HSEsol gives Ba2TiGe2O8 (space group Cmm2) (remark: of the electrons alone, at long wavelengths) a refractive index of 1.78 and a birefringence of 0.0146. SCAN gives Ag8SiS6 (space group Pna21) (remark: it relaxed far from the starting structure) a lattice constant a of 15.035 Å, a lattice constant b of 7.458 Å and a lattice constant c of 10.522 Å. When it is measured, a = 15.024, b = 7.428, c = 10.533 Å (diffraction, on the paper's own axes). SCAN predicts that YAg (space group Pm-3m) has a volume of 23.5 Å³/atom. Experimentally, it has a volume of 23.70 Å³/atom (diffraction). hybrid DFT (HSE06) gives CuP2 (space group P21/c) (structure from r2SCAN relaxation) a calculated least direct gap of 1.56 eV.